Simulation summary

Within DFT-PBEsol, MgCdZn2Te4 (I-42m) is found to have an elastic constant C13 of 36.64 GPa, an elastic constant C33 of 61.36 GPa, an elastic constant C44 of 22.43 GPa, a Poisson's ratio (Hill average) of 0.328, a longitudinal speed of sound in a polycrystal of 3.558 km/s and a transverse speed of sound in a polycrystal of 1.801 km/s.
Mg8NiRh3 (C2/m) was studied in DFT-PBEsol, where its volume equals 16.8 Å³ per atom.
Within vdW-DF-C09, Fe2O5Sr3 (Immm) (at 2 GPa) is found to have a density of states within about 0.2 eV of the Fermi level of 0.534 states/eV per atom, a spin polarisation near the Fermi level of -62.24 % and a largest spin moment on one atom of 2.720 μB. Experimentally, Fe2O5Sr3 (Immm) at ambient pressure has an ordered moment of 2.76 μB (for Fe, 1.4 K, neutron powder diffraction).
HfMg3O8Zn3 (C2/m) was studied in hybrid DFT (HSE06), where its energy of formation equals -2.36 eV per atom.
Within PET-OMAD-S (machine-learned potential), BaCuAs (P63/mmc) is found to have a volume of 24.4 Å³ per atom.
C3N6Y2 (C2/m) (+1.2% biaxial strain in the (001) plane) was studied in N12, where its mean electronic relative permittivity equals 4.343 and its long-wavelength refractive index (mean over directions) equals 2.084.
HfCu3Se4 (P-43m) was studied in PET-MAD-S 1.6 (machine-learned potential), where its shear modulus (Hill average) equals 16.67 GPa, its Young's modulus (Hill average) equals 42.02 GPa, its elastic constant C11 equals 61.03 GPa, its elastic constant C12 equals 13.32 GPa, its elastic constant C44 equals 13.07 GPa and its highest zone-centre vibration of the computed cell equals 257.3 cm⁻¹.
Within DFT-PBEsol, ordered In0.4Ga0.6As0.8Sb0.2 (I-4m2) is found to have a bulk modulus of 59 GPa.
ordered Mg0.2Hg0.4Zn0.4Te (R3m) was studied in DFT (LDA), where its volume equals 31.0 Å³ per atom.
Within r2SCAN+D3(BJ)-ATM, Te2TiZr2 (Cmcm) is found to have a volume of 24.6 Å³ per atom.
ClPo (C2/m) was studied in rVV10, where its theoretical band gap equals 0.26 eV.
Within rSCAN, B6Nb2W (R-3m) is found to have a density of states within about 0.2 eV of the Fermi level of 0.396 states/eV per atom.
Within rigid-ion Morse (force field), CaNi2O7Sn2 (I4/mmm) (remark: not the ground state) is found to have a shear modulus (Hill average) of 79.59 GPa, a Young's modulus (Hill average) of 204.6 GPa, an elastic constant C11 of 303.5 GPa, an elastic constant C12 of 151.5 GPa, an elastic constant C13 of 87.56 GPa and an elastic constant C33 of 213.4 GPa.
ordered Sc0.5Ga0.5N (P4/nmm) was studied in DFT-PBEsol, where its bulk modulus equals 212 GPa.
Ba2LuFeO6 (Fm-3m) was studied in r2SCAN-L (remark: not the ground state; doubtful), where its hole mass (harmonic mean over directions) equals 1.810 m_e.
Ag5Ba2LaSSe5 (Cm) (+0.5% biaxial strain in the (010) plane) was studied in DFT (r2SCAN), where its lattice constant a equals 14.49 Å, its lattice constant b equals 4.380 Å, its lattice constant c equals 11.64 Å, its density equals 6.217 g/cm³, its mean distance to the nearest neighbour equals 2.744 Å and its shortest distance from Ba to its first shell of neighbours equals 3.297 Å.